First-principles data

According to anisotropic Eliashberg theory in r2SCAN, ScMg6In3B8 (space group P-6m2) has a r2SCAN superconducting critical temperature from the anisotropic Eliashberg equations of 29.1 K. At the r2SCAN meta-GGA level, Zr₁₁Rh₇ intermetallic (space group P1) shows a net magnetic moment μ of 0.00 Bohr magnetons per atom. According to r2SCAN meta-GGA, CoRh2Zn (space group Fm-3m) has a theoretical density of 10.40 g/cm³, a cohesive energy Ec of 4.48 eV atom⁻¹ and a density of states at the Fermi energy of 0.796 per eV per atom. According to r2SCAN meta-GGA, InTiNbN₄ (indium titanium niobium nitride) (space group Cmc2₁) (remark: without LO-TO splitting) has a highest Γ-point phonon frequency of 741 cm^-1. At the r2SCAN meta-GGA level, LuPb₂ intermetallic (space group P6₂22) shows a V/N of 27.6 Å^3/atom. Experiment gives LuPb2 (I4/mmm) a volume of 30.03 Å³/atom (diffraction). At the r2SCAN meta-GGA level, orthorhombic Nd₂TiO₅ (remark: without LO-TO splitting) shows a highest Γ-point phonon frequency of 846 cm^-1. At the r2SCAN meta-GGA level, beta-CuGaO₂ shows a V/N of 11.9 Å^3/atom. In experiments on CuGaO2 (Pna21), the volume is 11.90 Å³/atom (293 K, diffraction). At the r2SCAN meta-GGA level, YThB₂N₂ (space group C2/m) shows a V/N of 12.7 Å^3/atom. According to G₀W₀@r2SCAN (with r2SCAN's spin-orbit coupling added), AcBiSb2O8 (space group C2) has a smallest direct bandgap in single-shot GW (G₀W₀) with spin–orbit effects of 4.61 eV and a calculated Eg,dir − Eg (G0W0+SOC) of 0.09 eV. At the r2SCAN meta-GGA level, Ru₂NbIn intermetallic (space group Fm3̄m) shows a theoretical density of 10.68 g/cm³, a cohesive energy Ec of 5.72 eV atom⁻¹ and a density of states at the Fermi energy of 0.04 per eV per atom. According to r2SCAN+rVV10, KSnF₃ (potassium tin fluoride) (space group Pmmn) has a V/N of 18.9 Å^3/atom. Experimentally, KSnF3 (P-1) has a volume of 19.00 Å³/atom (293 K, diffraction). According to time-dependent LDA, Ba2EuS7 (space group C2) has a main EELS peak energy (TDDFT) of 22.7 eV.